Simulation summary

CdBeV4O8 (space group F-43m)
functional: DFT-LDA
net magnetic moment: 0.14 μB/atom

ordered Hf₀.₅Zr₀.₅O₂ (space group Pc, No. 7), -1.5% (001) biaxial strain
functional: GLLB-SC
remark: doubtful
hole mass (harmonic mean over directions): 1.425 m_e

HfWC₂ (space group Imma, No. 74)
functional: DFT (PBE)
density of states within about 0.4 eV of the Fermi level: 0.341 states/eV per atom

PdAu (space group R-3m)
functional: DFT (PBE)
volume: 16.6 Å³/atom

Tl₂FBr (space group P4/mmm, No. 123)
functional: DFT-LDA
computed band gap: 0.71 eV

RbCa4AsO3 (space group P-6m2), +1.6% uniaxial strain along [0001]
functional: PET-OMat-S (machine-learned potential)
volume: 25.4 Å³/atom

wurtzite ZnS, +3% strain along [1-100], no Poisson relaxation
functional: DFT (PBE)
mean electron effective mass: 0.17 m_e
experimental value: unstrained ZnS (P63mc): electron mass = 0.28 m_e (experimental value quoted from Madelung's 1992 compilation)

α-LiFeO2-type LiInO₂, -1.2% (001) biaxial strain
functional: DFT (PBEsol)
lowest optical phonon at the zone centre (negative if imaginary): 119.0 cm⁻¹

HfZrTi₂S₈ (space group P3m1, No. 156)
functional: PBE+D3(BJ)
formation energy: -1.53 eV/atom

InGa₂P₃ (space group I-4m2, No. 119), under uniaxial strain of -2.4% in the [100] direction
functional: r2SCAN meta-GGA
lattice constant c: 17.08 Å
density: 4.427 g/cm³
mean distance to the nearest neighbour: 2.388 Å
shortest distance from P to its first shell of neighbours: 2.356 Å
longest distance from P to its first shell of neighbours: 2.521 Å
mean transverse strain: 0.556 %

pyrargyrite (Ag₃SbS₃) (space group R3c, No. 161), at p = 1 GPa
functional: DFT (PBE)
lattice constant a: 10.85 Å
lattice constant c: 9.394 Å
density: 5.637 g/cm³
mean distance to the nearest neighbour: 2.441 Å
shortest distance from S to its first shell of neighbours: 2.431 Å
longest distance from S to its first shell of neighbours: 2.501 Å
experimental value: Ag3SbS3 (pyrargyrite, R3c) at ambient pressure: a = 11.052, c = 8.718 Å, density = 5.85 g/cm³ (298 K)

MgPd₂In (space group Fm-3m, No. 225)
functional: DFT (PBEsol)
lowest optical phonon at the zone centre (negative if imaginary): 111.5 cm⁻¹

Mn₂ZrWO₈ (space group Amm2, No. 38)
functional: r2SCAN meta-GGA
largest spin moment on one atom: 3.119 μB

FeCo2NiB4 (space group Pm)
functional: MACE-MPA-0 (machine-learned potential)
remark: without LO-TO splitting
highest zone-center phonon frequency: 671 cm-1

ordered TiCl₁.₅I₁.₅ (space group Pm, No. 6), under uniaxial strain of +0.75% in the [010] direction
functional: PBE+D3(BJ)
remark: doubtful
density of states within about 0.2 eV of the Fermi level: 0.505 states/eV per atom
spin polarisation near the Fermi level: 32.63 %

α-TeVO₄
functional: DFT (PBE)
volume: 13.1 Å³/atom
experimental value: volume = 12.78 Å³/atom (diffraction)